DFT results

Formula & Space group & System & Functional & Result & observed \\
\hline
Cs3InP2 & C2/m & - & r²SCAN+rVV10 & formation energy from the elements -0.45 eV/atom & - \\
Tl2MgHfS4 & C2/c & - & r²SCAN+rVV10 & electron effective mass m* 0.64 m₀ & - \\
Lu3 Ni3 Pb2 & Cmcm & wavelength: 633, thickness: 10 & r²SCAN+rVV10, from the optical spectrum & conduction-electron plasma energy 4.29 eV & - \\
zincblende MnSe & - & - & r²SCAN+rVV10 & electron effective mass m* 1.21 m₀ & - \\
C1 N1 Na1 O1 & R3m & - & PBE0 & cell volume per atom 14.5 A^3/atom & volume = 13.93 Å³/atom (diffraction) \\
Rb2 Si1 Te4 & C2/m & - & r²SCAN+rVV10 & cell volume per atom 40.0 A^3/atom & - \\
Cl6 Pr1 Sc1 & P6̄ & - & r²SCAN+rVV10 & cell volume per atom 23.9 A^3/atom & - \\
Ge1 I3 Li1 & P1 & - & r²SCAN+rVV10 & formation energy from the elements -0.70 eV/atom & - \\
Li2CaAu4 & I4/mmm & - & r2SCAN meta-GGA & D_calc 10.76 g cm⁻³; ΔE vs. competing phases 5 meV/atom; atomization energy per atom 3.33 eV/atom; density of states at the Fermi level 0.26 per eV per atom & - \\
Se3 Si4 & R3̄ & - & r²SCAN+rVV10 & calculated E_g 1.29 eV & - \\
Br2 Cs1 Ge1 I1 & P3₁ & - & r²SCAN+rVV10 & electron effective mass m* 0.30 m₀ & - \\
Hg1 Pt2 Zn1 & P4/mmm & - & phonons alone in PBEsol, at 300 K & electron mean free path at room temperature 29.3 nm & - \\